DFT results

We ran HSE06 on Pd6PtCr (space group P4/mmm, tetragonal) and found that its computed energy gap is 0.0 eV. We ran HSE06+D3 on C4H5BrClN3 (space group P-1, triclinic) ((001) biaxial strain, ε = +3%) and found that its computed energy gap is 3.6 eV. When InLi6Ba2 (space group P-3m1, trigonal) (uniaxial [0001] strain of -1.5%) is calculated with HISS, the computed energy gap is 0.0 eV. When CoRu4Zr5 (space group P4/mmm, tetragonal) (at 9 GPa) is calculated with r2SCAN, the computed energy gap is 0.0 eV. We ran HSE06 on Cr5B3 (space group I4/mcm, tetragonal) (at 6 GPa) and found that its computed energy gap is 0.0 eV. Measurements on Cr5B3 (I4/mcm) at ambient pressure find a band gap of 0 eV (metallic, no gap). We ran DD-PBE0 on ordered Cs0.25Rb0.25Li0.5Br (space group Imm2, orthorhombic) (+2.4% shear, axes [100] and [010]) and found that its computed energy gap is 6.9 eV. We ran HSE06 on SnPt4Sr (space group F-43m, cubic) and found that its computed energy gap is 0.0 eV. We ran r2SCAN on SrRuO3 (space group I4/mcm) (at 3 GPa) and found that its computed energy gap is 0.0 eV. As measured, SrRuO3 (Pnma) at ambient pressure has a band gap of 0 eV (a metal, no gap). We ran evGW0@PBEsol on Zn3P2O8 (space group P-1, triclinic) (uniaxial [010] strain of -0.75%) and found that its computed energy gap is 6.2 eV. When SnCoV2 (space group Immm, orthorhombic) is calculated with WC, the computed energy gap is 0.0 eV. We ran HSE06+D3(BJ) on C2H8ClNOSn (space group P-1) and found that its computed energy gap is 4.8 eV. When copper(II) fluoride (space group Cmce, orthorhombic) (using the AuF2 cell parameters) is calculated with HSE06+D3(BJ), the computed energy gap is 3.2 eV. When Cu4La4O4SSe3 (space group P4mm, tetragonal) is calculated with r2SCAN, the computed energy gap is 1.9 eV. When NiIr3Ge4 (space group Pm, monoclinic) is calculated with LDA, the computed energy gap is 0.0 eV. We ran r2SCANh on zinc aluminate spinel (space group Fd-3m, cubic) ((111) biaxial strain, ε = +1.2%) and found that its computed energy gap is 5.4 eV. We ran r2SCANh on Cu2SiS3 (space group Cc, monoclinic) (using the Cu2SiSe3 cell parameters) and found that its computed energy gap is 2.3 eV. Experiment gives unstrained Cu2SiS3 (phase not stated) a band gap of 2.56 eV. We ran PBEsol on K2TeBrCl5 (space group I4mm) (+2.4% uniaxial strain along [100], other dimensions held) and found that its computed energy gap is 2.2 eV. When TiCaSeO6 (space group P312, trigonal) is calculated with DD-PBE0, the computed energy gap is 4.2 eV. When Nd2MnReGa2 (space group P-4m2) is calculated with PBEsol+DMFT (remark: 4f levels left out), the computed energy gap is 0.0 eV. When TiPd2Ag4 (space group C2/m) (at 20 GPa) is calculated with LDA, the computed energy gap is 0.0 eV. When n = 2 Ruddlesden–Popper Ti2Sr3O7 is calculated with vdW-DF-cx, the computed energy gap is 1.9 eV. In the lab, it shows a band gap of 3.14 eV (powder, UV-visible diffuse reflectance). When PbGe3O8 (space group C2/m) (+0.8% uniaxial strain along [010]) is calculated with HSE06@PBE, the computed energy gap is 2.0 eV. When FeCo (space group C2/m, monoclinic) is calculated with LDA, the computed energy gap is 0.0 eV. As measured, FeCo (phase not stated) has a band gap of 0 eV (metallic, no gap). We ran rVV10 on RuGe (space group C2/m, monoclinic) (using the CoGe cell parameters) and found that its computed energy gap is 0.0 eV. As measured, unstrained RuGe (B20 cubic, P213) has a band gap of 0.15 eV (ceramic, electrical resistivity).